Calculated properties

* NaCaBiSe3 (sodium calcium bismuth selenide) (space group Cm): r2SCAN+rVV10 ΔHf -1.3 eV atom⁻¹
* WSe2 (tungsten selenide) (space group P63/mmc): HSE06+D3 V/N 19 Å^3/atom; vs observed: volume = 20.15 Å³/atom (diffraction)
* Zn2Fe(PO4)2 (space group P-3): derived from harmonic phonons (r2SCAN+U, with PBEsol+U's Born charges) volumetric specific heat at 298 K from r2SCAN+U harmonic phonons 2.33 MJ/(m³·K)
* Na4AuPb intermetallic (space group Fmmm): DFT-r2SCAN V/N 26 Å^3/atom
* NaH3F4 (space group R32): DFT-r2SCAN (remark: without LO-TO splitting) ω_max(Γ) 2931 cm-1
* Pd3Si (palladium silicide) (space group I4/mcm): DFT-PBEsol ΔHf -0.6 eV atom⁻¹; vs observed: Pd3Si (Pnma): formation enthalpy = -253 kJ/mol (298 K)
* YIrSe3 (yttrium iridium selenide) (space group Cmcm): DFT-r2SCAN calculated density 8.35 g/cm³, energy relative to competing phases 79 meV/atom, E_coh 4.97 eV atom⁻¹
* Ge5Te4I2 (space group Cm): optB88-vdW total magnetic moment per atom 0.0 μB per atom
* ScHfZr2Ni2 intermetallic (space group Cmmm): DFT-r2SCAN calculated density 7.91 g/cm³, E_coh 5.47 eV atom⁻¹, total DOS at the Fermi energy 0.815 per eV per atom
* BiAsTe2S (space group P3m1): DFT-r2SCAN electronic part of the relative permittivity (εel) 22.30
* CsZnF3 (space group P63/mmc): DFT-HSE06 calculated band gap 7.3 eV
* Mo2S3 (molybdenum sulfide) (space group P21/m): r2SCAN+rVV10 max. eigenvalue of the ωp tensor 4.64 eV
* β-InSe (space group P63/mmc): r2SCAN's bands with HSE06's correction to the gap (with spin-orbit coupling) calculated Eg (with SOC) 1.18 eV; vs observed: band gap = 1.34 eV (single crystal, 17 K, optical absorption edge)
* MgZn(SeCN)4 (space group P-1): DFT-r2SCAN calculated band gap 3.4 eV
* CaNiSi (space group Pnma): r2SCAN, for the best-conducting or the mean polarisation ħω_p of the lowest plasmon (most conductive polarisation or polarisation average) 15.12 eV
* KBa4Zn2Al3Bi (space group P3m1): phonons alone in r2SCAN, at 300 K electron mean free path at 300 K 12.3 nm